Crystal; Space group; System; experiment; Theory; Remark; Result
La2FeCoO6; R-3; -; -; optB86b-vdW; -; total magnetic moment per atom 0.5 Bohr magnetons per atom
1T-stannic selenide; P-3m1; -; volume 25.73 Å³/atom (diffraction); DFT-LDA; -; mean atomic volume 25 Å³ per atom
MoO2I2; C2/c; at 6 GPa; -; OFR2; -; mean density of states in a window of roughly ±0.2 eV centred on E_F 0.135 states/eV per atom
zinc fluorozirconate (ZnZrF6); R-3; -; -; SevenNet-l3i5 (machine-learned potential); doubtful; mean atomic volume 17 Å³ per atom
GeB2ZrS3O3; P1; -; -; hybrid DFT (HSE06); -; heat of formation -1.6 eV/atom
NaRhGa; P4/nmm; -; -; PBEsol+DMFT; -; calculated band gap 0.0 eV
N; C2/c; at 8 GPa; N2 (Pa-3): optical gap 8.5 eV (film, 6 K, VUV absorption); HSE06+D3(BJ); -; calculated band gap 8.5 eV
Rb2AcBiS4; P2/m; at a pressure of 2 GPa; -; DFT (r2SCAN); -; mean atomic volume 30 Å³ per atom
InGa5P4As2; P3m1; -; -; hybrid DFT (HSE06); without LO-TO splitting; highest Γ-point phonon frequency 385 cm⁻¹
YK2BiSeS3; Pm; -; -; DFT (r2SCAN); -; mean atomic volume 27 Å³ per atom
Ca3Hf2ZrN6; C2/m; -; -; PET-MAD-S 1.6 (machine-learned potential); -; B_0 174 GPa
half-Heusler lithium zinc arsenide; F-43m; -; band gap 1.51 eV (300 K, optical absorption edge); MVS; -; calculated band gap 1.8 eV
NbW5V2; I4/mmm; -; -; DFT (PBEsol); -; resistivity ρ at 300 K 4 μΩ·cm
ordered Ge0.25Si0.75; P-4m2; -; -; DFT (PBEsol); doubtful: the gap is so narrow that the bands may be inverted; CBM effective mass 0.29 m_0
La2EuCaMg2; I4/mmm; -; -; DFT (r2SCAN); -; "mean density of states in a window of roughly ±0.4 eV centred on E_F 1.591 states/eV per atom; spin polarisation of the electronic states near the Fermi level 39.03 %; highest spin magnetic moment among all atomic sites 7.084 Bohr magnetons"
AgLaCu; P4/nmm; -; -; DFT (PBEsol); -; resistivity ρ at 300 K 63 μΩ·cm
InAlPSb; Pmm2; at a pressure of 6 GPa; -; HSE03; -; calculated band gap 0.8 eV
Sn2GeSi; C2; +2.4% uniaxial strain along [100], other dimensions held; -; hybrid DFT (HSE06); doubtful; calculated band gap 0.4 eV
Ca2Rh3Al; R-3m; -; -; PET-OMat-S (machine-learned potential); -; "G_H 43.48 GPa; Young's modulus (Voigt–Reuss–Hill average) 114.5 GPa; C11 176.9 GPa; C12 72.17 GPa; C13 64.25 GPa; C33 182.4 GPa"
Ag3VO4; Imm2; -; -; hybrid DFT (HSE06); -; calculated band gap 0.9 eV
Cs2YbCl4; I4/mmm; biaxially strained by +1.5% in the (001) plane, cell otherwise fixed; -; DFT (r2SCAN); -; lowest zone-center optical phonon frequency (negative if imaginary) 35.14 cm⁻¹
CsK2Rb2F5; C2/m; -3% strain along [001], no Poisson relaxation; -; DFT (r2SCAN); -; "lowest zone-center optical phonon frequency (negative if imaginary) 51.87 cm⁻¹; ε_∞ (isotropic average) 2.094; direction-averaged n(0) 1.447"
TlCuHfSe3; Cmcm; -; -; DFT-LDA; -; calculated E_g^dir 0.355 eV
K2NaLiCu4Se4; C2/m; -; -; MACE-MPA-0 (machine-learned potential); -; heat of formation -0.6 eV/atom
In4GaPAs4; Imm2; -; -; AM05; -; heat of formation -0.2 eV/atom
Cu3Ni; Fm-3m; -; -; DFT-LDA; -; heat of formation 0.0 eV/atom
Zr2PdN; R-3m; -; -; DFT-LDA; -; mean atomic volume 15 Å³ per atom
Pb4SSe2Te; R3m; -; -; DD-r2SCANH; -; calculated band gap 0.9 eV
MgHgZn2Te4; Cm; -; -; GW (G0W0 from r2SCAN); -; calculated band gap 1.6 eV
vanadium diantimonide (VSb2); I4/mcm; biaxially strained by -1% in the (110) plane; -; PET-OMat-S (machine-learned potential); -; "strain energy 2.354 meV atom⁻¹; mean in-plane stress (negative in compression) -1.895 GPa"
Zr2GaSb3; P-4m2; -; -; AM05; doubtful: it includes the strain energy of another functional's geometry; heat of formation -0.6 eV/atom
Hg4S2SeTe; Amm2; -; -; DFT (PBEsol); -; "G_H 12.98 GPa; Young's modulus (Voigt–Reuss–Hill average) 35.96 GPa; Voigt-Reuss-Hill Poisson ratio ν_VRH 0.385; polycrystalline P-wave velocity 2.973 km s⁻¹; shear sound speed (polycrystalline) 1.287 km s⁻¹; Debye temperature from elastic constants 141.8 K"